First-principles data

Pt4NiHg in P4/mmm by GAM => volume per atom 16.0 Å3/atom
SiC in #58 by DFT (LDA) => volume per atom 10.7 Å3/atom; vs observed: SiC (R3m): volume = 10.35 Å³/atom (diffraction)
GaAlP2 in #115, biaxial ε_∥ = -0.5%, (001) plane by TPSS => volume per atom 20.5 Å3/atom
PtAg3 in Pm-3m, at 8 GPa by OFR2 => volume per atom 15.5 Å3/atom
RbBaSbCl6 in #149 by DFT (LDA) (remark: doubtful: it relaxed to a cell whose proportions differ from the given one's by over 8%) => volume per atom 32.9 Å3/atom
Cu2InGaTe4 in #121 by SCAN => volume per atom 28.2 Å3/atom
Ag2CdGeSe4 in #82 by MS-PBEl => volume per atom 26.9 Å3/atom
CuAl in #221, biaxial ε_∥ = +0.8%, (001) plane by BEEF-vdW (remark: doubtful: the k-mesh, or the interpolation on it, may be too coarse) => volume per atom 13.3 Å3/atom; vs observed: unstrained CuAl (C2/m): volume = 14.03 Å³/atom (diffraction)
MgIn in #123 by DFT-HSE06 => volume per atom 23.1 Å3/atom; vs observed: volume = 23.03 Å³/atom (diffraction)
marcasite FeS2 in Pnnm, at 2 GPa by DFT-r2SCAN => volume per atom 13.3 Å3/atom; vs observed: FeS2 (Pnnm) at ambient pressure: volume = 13.61 Å³/atom (diffraction)
BaAuInGe2 in #119 by SCAN+rVV10 => volume per atom 23.6 Å3/atom
MgCdZnS3 in #8 by PET-OMAD-S (machine-learned potential) => volume per atom 22.0 Å3/atom
Ag2InGaTeSe3 in #1 by DFT-PBEsol => volume per atom 27.1 Å3/atom
brownmillerite Ba2In2O5 by MACE-MPA-0 (machine-learned potential) => volume per atom 17.8 Å3/atom; vs observed: volume = 16.97 Å³/atom (diffraction)
W2Ta in #63 by DFT-PBEsol => volume per atom 16.2 Å3/atom
Ti3S5O in #157 by rVV10 => volume per atom 18.9 Å3/atom
ZrSSe in #156, at 1.5 GPa by PET-OMat-S+D3(BJ) (machine-learned potential) => volume per atom 22.3 Å3/atom
NaZnP in P4/nmm by DFT-r2SCAN => volume per atom 18.5 Å3/atom
Hf3N in #182 by OFR2 => volume per atom 17.0 Å3/atom
Ni3PtAl4 in #47 by DFT-r2SCAN => volume per atom 12.5 Å3/atom
rock-salt HgS in Fm-3m by DFT-PBEsol => volume per atom 20.4 Å3/atom; vs observed: HgS (F-43m): volume = 25.05 Å³/atom (diffraction)
Cd4ZnO5 in #79 by DFT-r2SCAN => volume per atom 12.4 Å3/atom
CuPb2As3 in Cc, +1.5% biaxial strain in the (010) plane by DFT-HSE06 => volume per atom 27.9 Å3/atom
Nb8AsP7 in #35 by DFT-PBEsol => volume per atom 15.8 Å3/atom
K2PtS2 in #36, at 2 GPa by MACE-MPA-0 (machine-learned potential) => volume per atom 24.2 Å3/atom; vs observed: K2PtS2 (Immm) at ambient pressure: volume = 23.82 Å³/atom (diffraction)
Ti2InN in #160 by DFT-r2SCAN => volume per atom 14.3 Å3/atom
Sc2SbAsO6 in R3m by PET-OMat-S+D3(BJ) (machine-learned potential) => volume per atom 14.7 Å3/atom
SnPb3C2Ge2 in #25, biaxial ε_∥ = -0.8%, (001) plane by DFT-PBEsol => volume per atom 23.7 Å3/atom
Zr3Ag3Cu2 in #189 by PET-OMAD-S (machine-learned potential) => volume per atom 17.6 Å3/atom
YAuZn2Ge in #107 by DFT-PBEsol => volume per atom 18.3 Å3/atom
Y2ZnGa in #38 by DFT-HSE06 => volume per atom 23.8 Å3/atom
HfTi2SiC4 in #156 by DFT-PBEsol => volume per atom 12.8 Å3/atom